crystal, symmetry, case, theory, result, experimental value
Fe5CoNi4, P2/m, +1% biaxial strain in the (001) plane, PET-OMat-S (machine-learned potential), volume 11.4 Å³ per atom, -
WMoN2, P3m1, "+2% biaxial strain in the (0001) plane, other dimensions held", GGA-PBE, "density of states within about 0.4 eV of the Fermi level 0.401 states/eV per atom; mean in-plane stress, positive in tension 13.31 GPa", -
Zn4S2SeTe, Pmm2, -1% biaxial strain in the (010) plane, GGA-PBEsol, calculated band gap 1.09 eV, -
Cu2InAlO4, P-3m1, -, LDA, calculated band gap 0.82 eV, -
Na3AlP2, C2/c, -4.5% biaxial strain in the (001) plane, PET-OMat-S+D3(BJ) (machine-learned potential), "energy relative to the unstrained cell 15.39 meV/atom; mean in-plane stress, positive in tension -2.781 GPa", -
monoclinic aluminum niobate, -, -1.5% biaxial strain in the (001) plane, r²SCAN+rVV10, calculated smallest direct gap 4.289 eV, -
Cd2SeS, P-4m2, -, Stillinger-Weber (force field), bulk modulus 57 GPa, -
In4AsSb3, R3m, -, GGA-PBEsol, lattice constant a 4.538 Å; lattice constant c 44.45 Å; density 5.652 g/cm³; mean distance to the nearest neighbour 2.751 Å, -
Al6P5As, P3m1, +2% biaxial strain in the (0001) plane, WC, calculated band gap 1.30 eV, -
B1 zinc oxide, -, -, HSEsol, calculated smallest direct gap 3.863 eV, ZnO (P63mc): band gap = 3.44 eV
TiSi2N4, I-42d, -, LDA, volume 10.3 Å³ per atom, -
beta-tin nitride, P63/m, -, PET-MAD-S 1.6 (machine-learned potential), bulk modulus 116 GPa, "Sn3N4 (Fd-3m): bulk modulus = 158 GPa (powder, high-pressure X-ray diffraction in argon)"
Na6ZnGe2, C2/m, on the lattice of Na6ZnSn2, optB88-vdW, density of states within about 0.2 eV of the Fermi level 0.093 states/eV per atom, -
CdHgAsCl, R3m, -, GGA-PBE, volume 31.7 Å³ per atom, -
CsRbNiF6, F-43m, -, GGA-PBEsol, formation energy -2.25 eV per atom, -
thallium iodide (TlI), P63/mmc, -, rev-vdW-DF2, calculated smallest direct gap 2.708 eV, TlI (Cmcm): band gap = 2.8 eV